Simulation summary

1. ReB2-type RuB2 (space group P63/mmc), +1% uniaxial strain along [0001]: HSE lowest q = 0 optical phonon frequency ν_opt (minus sign if imaginary) 180.8 1/cm
2. SnAgCa2 (space group Fm-3m, no. 225): GGA-PBEsol near-Fermi-level density of states (DOS, window half-width ≈ 0.2 eV) 0.428 states/eV per atom, Fermi-surface average of vF 5.822 10⁵ m/s
3. NbTi2CN2 (space group Imm2, no. 44): r²SCAN unit-cell edge length a 3.060 Å, length of lattice vector b 4.310 Å, lattice parameter c 9.224 Å, ρ 6.243 g/cm³, mean nearest-neighbor separation 2.123 Å
4. ScRh3B2 (space group P6/mmm): GGA-PBEsol elastic stiffness c33 335.3 GPa, elastic stiffness c44 117.7 GPa, polycrystalline Poisson's ratio ν (Hill average) 0.295, longitudinal sound speed in the polycrystalline material 6.836 km s⁻¹, vt (polycrystal) 3.689 km s⁻¹, elastic Debye temperature θD 530.0 K
5. rhombohedral barium titanate, +1.5% uniaxial strain parallel to [11-20]: r²SCAN (remark: without LO-TO splitting) highest-frequency Γ mode without LO–TO splitting 550 1/cm [experimental value: unstrained BaTiO3 (R3m): highest zone-centre phonon 522 cm⁻¹ (single crystal, Raman scattering)]
6. SnTiHf2C4 (space group P3m1, no. 156): WC atomic volume 14.9 Å³ per atom
7. Au3Nb3Ti3Mn2Zr (space group Cmm2, no. 35): GGA-PBEsol heat of formation -0.17 eV/atom
8. InAuZr (space group F-43m, no. 216): r²SCAN (remark: without LO-TO splitting) highest-frequency Γ mode without LO–TO splitting 175 1/cm
9. NaBaAgVSe4 (space group I-4): SevenNet-0 (machine-learned potential) heat of formation -1.03 eV/atom
10. AuCu2VSe4 (space group P-42m): r²SCANh calculated E_gap 1.33 eV
11. CuLiZr4 (space group Cmmm, no. 65): PET-OMat-S (machine-learned potential) lowest q = 0 optical phonon frequency ν_opt (minus sign if imaginary) 95.59 1/cm
12. CdZn2Pd6V3 (space group Cmmm, no. 65): r²SCAN ρ 9.925 g/cm³, mean nearest-neighbor separation 2.677 Å, unit-cell edge length a 3.893 Å, length of lattice vector b 11.77 Å, lattice parameter c 7.557 Å, average bond length from Zn to its 12 closest atoms 2.749 Å